Simulation summary

rhombohedral Mn3CoN (R3m, rhombohedral) was studied in PET-OMat-S (machine-learned potential), where its average volume per atom equals 11 A^3/atom.

rhombohedral Sc2InGaO6 (R3, rhombohedral) (+1.5% equibiaxial strain in (0001), other strain components zero) was studied in PBE, where its theoretical band-gap energy equals 2.9 eV.

Within PBE, orthorhombic YSc6GaN8 (Pmm2, orthorhombic) is found to have an average volume per atom of 12 A^3/atom.

rhombohedral Pb4C3Ge (R3m, rhombohedral) was studied in rVV10, where its average volume per atom equals 23 A^3/atom.

Within PBEsol, rhombohedral RuCo3Si8 (R-3m, rhombohedral) ((0001) biaxial strain, ε = +1.2%) is found to have a density of states within about 0.4 eV of the Fermi energy of 0.380 states/eV per atom, a ΔE vs. the undeformed cell of 3.578 meV/atom and a mean in-plane stress σ∥ (positive = tensile) of 3.461 GPa.

Within PET-OMAD-S+D3(BJ) (machine-learned potential), hexagonal AlB5P6 (P-6m2, hexagonal) is found to have a C44 of 11.82 GPa and a Poisson's ratio (Voigt–Reuss–Hill average) of 0.255.

Experiment gives ScN (Fm-3m) a volume of 10.94 Å³/atom (diffraction). h-ScN was studied in PBEsol, where its average volume per atom equals 13 A^3/atom.

trigonal GeSSe (P3m1, trigonal) was studied in r²SCAN+rVV10, where its C33 equals 34.70 GPa, its C44 equals 9.13 GPa and its Poisson's ratio (Voigt–Reuss–Hill average) equals 0.251.

Mg2SnSe3 (P-3m1) was studied in PBE, where its Debye temperature from elastic constants equals 297.7 K.

monoclinic CoAu2AgSn4 (P2/m, monoclinic) was studied in SevenNet-l3i5 (machine-learned potential), where its formation energy per atom equals -0.1 eV atom⁻¹.

Within PBE0@PBE, rhombohedral Ge3Si3N8 (R3, rhombohedral) (+1.5% strain along [0001], no Poisson relaxation) is found to have a theoretical band-gap energy of 4.8 eV.

Within PBE+SOC, tetragonal RbGeBr2I (P4/mmm, tetragonal) is found to have a lowest zone-centre optic mode frequency (negative when imaginary) of -92.61 cm⁻¹.

TaWMo2N4 (P3m1) was studied in PET-MAD-S 1.6 (machine-learned potential), where its formation energy per atom equals -0.4 eV atom⁻¹.

cubic Na4I3Cl (Pm-3m, cubic) was studied in PBE, where its directionally averaged hole effective mass (harmonic mean) equals 0.883 mₑ, its arithmetic mean of the Voigt and Reuss shear moduli equals 9.06 GPa, its VRH Young's modulus equals 22.94 GPa, its C11 equals 31.68 GPa and its C12 equals 8.62 GPa.

tetragonal Ni3Cu3Al2 (P-4m2, tetragonal) was studied in EAM (force field) (remark: without LO-TO splitting), where its ω_max(Γ) equals 310 cm⁻¹.

CdIn4As4O (R3m) was studied in PBE+D3(BJ) (remark: doubtful: it includes the strain energy of another functional's geometry), where its formation energy per atom equals -0.3 eV atom⁻¹.

Within PBE0@PBE, monoclinic MgZn5O6 (Cm, monoclinic) is found to have a theoretical minimum direct energy gap of 3.531 eV.

When Fe (Im-3m) is measured, the saturation moment per atom is 2.216 μB (near 0 K). Within PBE, cubic Fe (Im-3m, cubic) is found to have a magnetization M of 2.2 μ_B/atom.

monoclinic Ca2Br3Cl (Pm, monoclinic) (uniaxial strain ∥ [001]: -1.2%) was studied in HSE06@PBE, where its theoretical minimum direct energy gap equals 5.936 eV.

Experiment gives InGaO3 (β-Ga2O3 type, C2/m) a band gap of 3.3 eV (approximate). rhombohedral InGaO3 (R3c, rhombohedral) was studied in PBE+D4, where its theoretical band-gap energy equals 1.7 eV.

Within SevenNet-l3i5+D3(BJ) (machine-learned potential), orthorhombic GaAl2N3 (Immm, orthorhombic) ((001) biaxial strain, ε = -2%) is found to have a ΔE vs. the undeformed cell of 12.96 meV/atom and a mean in-plane stress σ∥ (positive = tensile) of -12.51 GPa.

orthorhombic VMoGe4 (Pmc21, orthorhombic) was studied in LDA, where its formation energy per atom equals -0.2 eV atom⁻¹.

monoclinic Hf2ZrCrC4 (C2/m, monoclinic) was studied in PET-OMat-S (machine-learned potential), where its arithmetic mean of the Voigt and Reuss shear moduli equals 144.4 GPa, its VRH Young's modulus equals 355.7 GPa, its Poisson's ratio (Voigt–Reuss–Hill average) equals 0.231, its polycrystalline longitudinal sound velocity equals 6.528 km/s, its aggregate shear-wave velocity VS equals 3.859 km/s and its Debye temperature from elastic constants equals 560.1 K.

rhombohedral Ni4GeSi3 (R3, rhombohedral) ((0001) biaxial strain, ε = +1%) was studied in PBEsol, where its density of states within about 0.2 eV of the Fermi energy equals 0.341 states/eV per atom, its ΔE vs. the undeformed cell equals 1.862 meV/atom and its mean in-plane stress σ∥ (positive = tensile) equals 2.505 GPa.